Simulation summary

| Formula | Space group | Case | Method | Remark | Result | measured |
|---|---|---|---|---|---|---|
| marcasite-type OsAs$_2$ | - | - | vdW-DF3-opt2 | - | formation energy from the elements -0.2 eV/atom | - |
| siderite (FeCO$_3$) | - | - | PBE0 | - | local spin moment on Fe 3.50 Bohr magnetons | ordered moment = 5 μB (calcite type, for Fe, neutron diffraction) |
| epsilon-FeSi | P2$_1$3, #198 | - | AM05 | - | local spin moment on Fe 0.00 Bohr magnetons | - |
| eulytine-type Bi$_4$Ge$_3$O$_{12}$ | - | geometry optimized with r2SCAN | evGW0 | - | calculated band gap 5.8 eV | band gap = 4.1 eV (eulytite, 298 K, approximate) |
| ZnWO4 | P2/c | - | revPBE | the highest polar mode's | TO(Γ) frequency 818 1/cm | - |
| double perovskite Ba$_2$MgWO$_6$ | - | - | HSEsol | - | calculated lowest direct bandgap 4.47 eV | - |
| Ce$_2$O$_3$ | P$\bar{3}$m1, #164 | - | revPBE | - | lattice parameter a 3.857 Å; lattice parameter c 6.140 Å | a = 3.88, c = 6.06 Å (D5_2 type, trigonal) |
| AuGa$_2$ | Fm$\bar{3}$m, #225 | - | HSEsol | - | lattice parameter a 6.046 Å | a = 6.07 Å (fluorite type (C1)) |
| C14 HfAl2 | P63/mmc | - | HSE06+D3 | - | cell volume per atom 16 Å³/atom | - |
| Zr$_5$Pb$_3$ | P6$_3$/mcm, #193 | - | r2SCAN meta-GGA | - | lattice parameter a 8.626 Å; lattice parameter c 5.863 Å | a = 8.529, c = 5.864 Å (D8_8) |
| KGaSnSe$_4$ | I222, #23 | - | DFT (PBEsol) | - | lattice parameter a 6.417 Å; lattice constant b 8.159 Å; lattice parameter c 8.146 Å | - |
| rock salt AgF | - | - | r2SCAN meta-GGA | - | lattice parameter a 4.923 Å | a = 4.93 Å (NaCl type) |
| NaCl-type KH | - | - | r2SCAN meta-GGA | - | formation energy from the elements -0.3 eV/atom | formation enthalpy = -57.7 kJ/mol (powder, tabulated standard enthalpy of formation) |
| yellow-phase CsPbI$_3$ | - | - | vdW-DF3-opt2 | - | calculated lowest direct bandgap 2.42 eV | - |
| CeNi$_2$Al$_3$ | P6/mmm, #191 | - | DFT (PBE) | - | cell volume per atom 16 Å³/atom | - |
| GdPd$_3$ | Pm$\bar{3}$m, #221 | - | PBE0 | - | cell volume per atom 18 Å³/atom | volume = 16.98 Å³/atom (diffraction) |
| defect chalcopyrite HgGa2Se4 | I-4 | - | PBE0 | - | lattice parameter a 5.807 Å; lattice parameter c 10.890 Å | a = 5.711, c = 10.814 Å (powder XRD) |
| Cu3SbSe4 | I-42m | - | r2SCAN+rVV10 | - | elastic stiffness coefficient c$_{33}$ 87.4 GPa; elastic stiffness coefficient c$_{44}$ 32.6 GPa; elastic stiffness coefficient c$_{66}$ 30.8 GPa | - |
| ErPO4 | I41/amd | - | HSE06 hybrid DFT | - | formation energy from the elements -3.2 eV/atom | formation enthalpy = -1985 kJ/mol (powder, 298 K, oxide-melt drop solution calorimetry) |
| Cr2AlC MAX phase | P63/mmc | - | r2SCAN0 | - | local spin moment on Cr 2.74 Bohr magnetons; local spin moment on C 0.55 Bohr magnetons | - |
| La$_4$Cu$_6$MnS$_{10}$ | P$\bar{1}$, #2 | - | r2SCANh | - | formation energy from the elements -1.5 eV/atom | - |
| Pb$_2$O$_3$ | P2$_1$/c, #14 | geometry optimized with r2SCAN | CAM-B3LYP | - | calculated band gap 4.6 eV | - |
| A15 Nb$_3$Al | Pm$\bar{3}$n, #223 | - | RPBE | - | cell volume per atom 18 Å³/atom | - |
| B2 HfRh | - | - | revPBE+D3 | - | net magnetization 0.0 μB per atom | - |